First-principles data

Measurements on Sr2Sb2O7 (Imma) find a band gap of 4.3 eV (orthorhombic, powder, UV-vis diffuse reflectance). Sr2Sb2O7 [Imma] was studied in HSE06 hybrid DFT, where its computed Eg equals 3.34 eV. Tl6Ti2O7 [R-3, no. 148] was studied in DD-r2SCANH with spin-orbit coupling, where its computed Eg equals 3.13 eV. LiZnSnSbO6 [R3, no. 146] was studied in r2SCAN+rVV10, where its computed Eg equals 2.37 eV. Within HSEsol, Na2S2O7 (sodium pyrosulfate) [C2, no. 5] is found to have a computed Eg of 7.20 eV. Cu3Mg2SbO6 [C2/m, no. 12] was studied in HSE06 hybrid DFT, where its computed Eg equals 2.50 eV. Ca7Ag24AuF48 [Cmm2, no. 35] was studied in HSE06 hybrid DFT, where its computed Eg equals 0.32 eV. Within DD-RSH-CAM, Ca11Al14O32 [C2, no. 5] is found to have a computed Eg of 7.38 eV. Ca4SiN4 [P-1, no. 2] was studied in HSE06 hybrid DFT, where its computed Eg equals 2.69 eV. Within r2SCAN meta-GGA, BaSc8SnSb2Te7 [P2/m] is found to have a computed Eg of 0.00 eV. Ge3Se5F2 [I-4, no. 82] was studied in HSE06+D3, where its computed Eg equals 2.37 eV. BaZn3O4 [P3121] was studied in r2SCAN+rVV10, where its computed Eg equals 1.87 eV. In experiments on Ga0.5In0.5As (alloy), the band gap is 0.8 eV (polycrystal, 100 K, direct, n = 5e16 to 2.5e18 cm-3, photoconductivity). InGaAs2 [Pna2_1, no. 33] was studied in HSE06 hybrid DFT, where its computed Eg equals 0.81 eV. Within r2SCAN+U, TlCa5Co2(SeO3)8 [P2/c, no. 13] is found to have a computed Eg of 0.44 eV. LiScS2 [Pmmn, no. 59] was studied in DD-r2SCANH, where its computed Eg equals 2.83 eV. When BeAl2O4 (chrysoberyl, Pnma) is measured, the band gap is 9.0 eV (single crystal). BeAl2O4 [Fd-3m] was studied in DD-RSH-CAM, where its computed Eg equals 10.70 eV. Mg16Hf16PN31 [Fmm2, no. 42] was studied in r2SCANh, where its computed Eg equals 1.53 eV. Mg9PtSi10P20 [I-4, no. 82] was studied in r2SCAN meta-GGA, where its computed Eg equals 0.80 eV. xenotime-type scandium arsenate was studied in G0W0 with spin-orbit coupling, where its computed Eg equals 6.92 eV. LiV7O16 [P2_1/m, no. 11] was studied in r2SCAN meta-GGA, where its computed Eg equals 0.00 eV. LiGaAl2As2Se2 [P-4m2, no. 115] was studied in G0W0 with spin-orbit coupling, where its computed Eg equals 2.82 eV. Within HSE06 hybrid DFT, LaYO2(CN2) [P2_1/c, no. 14] is found to have a computed Eg of 4.53 eV. ZnGe2S3 [Imm2, no. 44] was studied in r2SCAN meta-GGA, where its computed Eg equals 1.91 eV. Al8SnO14 [C2/m, no. 12] was studied in r2SCAN meta-GGA, where its computed Eg equals 3.54 eV. Within HSE06 hybrid DFT, Se33S4 [C2, no. 5] is found to have a computed Eg of 1.68 eV.